First-principles data

InGaNAs (space group Pmm2, No. 25) | PBE (remark: without LO-TO splitting) | highest optical phonon frequency at Γ 424 cm^-1
SiGe (space group Amm2), +2.4% biaxial strain in the (100) plane | PET-MAD-S 1.6 (machine-learned potential) (remark: without LO-TO splitting) | highest optical phonon frequency at Γ 439 cm^-1; vs experiment: Si0.5Ge0.5 (diamond-type random alloy, Fd-3m): highest zone-centre phonon 490 cm⁻¹ (film, 300 K, Raman scattering)
Sc₂Te₃ (space group C2/c, No. 15) | PBEsol (remark: without LO-TO splitting) | highest optical phonon frequency at Γ 229 cm^-1
MgZnNF (space group P6̄m2, No. 187) | PBEsol (remark: without LO-TO splitting) | highest optical phonon frequency at Γ 431 cm^-1
YHg (space group Pm3̄m, No. 221), (001) in-plane biaxial strain of -2% | r²SCAN (remark: without LO-TO splitting) | highest optical phonon frequency at Γ 104 cm^-1
BaAlSiH (space group P3m1, No. 156) | PBE (remark: without LO-TO splitting) | highest optical phonon frequency at Γ 1260 cm^-1
galena (PbS) (space group Fm-3m) | LDA (remark: without LO-TO splitting) | highest optical phonon frequency at Γ 59 cm^-1; vs experiment: highest zone-centre phonon 65 cm⁻¹ (at 300 K)
In₄Al₃P₃As₄ (space group R3m, No. 160) | PET-OMat-S (machine-learned potential) (remark: without LO-TO splitting) | highest optical phonon frequency at Γ 433 cm^-1
ordered Mg₀.₅Cd₀.₂₅Zn₀.₂₅O (space group Pm, No. 6), (001) in-plane biaxial strain of +0.8% | PBEsol (remark: without LO-TO splitting) | highest optical phonon frequency at Γ 574 cm^-1
BiPb2NbO6 (space group Pmm2) | MACE-MPA-0 (machine-learned potential) (remark: without LO-TO splitting) | highest optical phonon frequency at Γ 813 cm^-1
BN, nanosheet, biaxial strain ε∥ = +1% | PBEsol (remark: without LO-TO splitting) | highest optical phonon frequency at Γ 1305 cm^-1
GeSiC2 (space group P3m1) | PBEsol (remark: without LO-TO splitting) | highest optical phonon frequency at Γ 851 cm^-1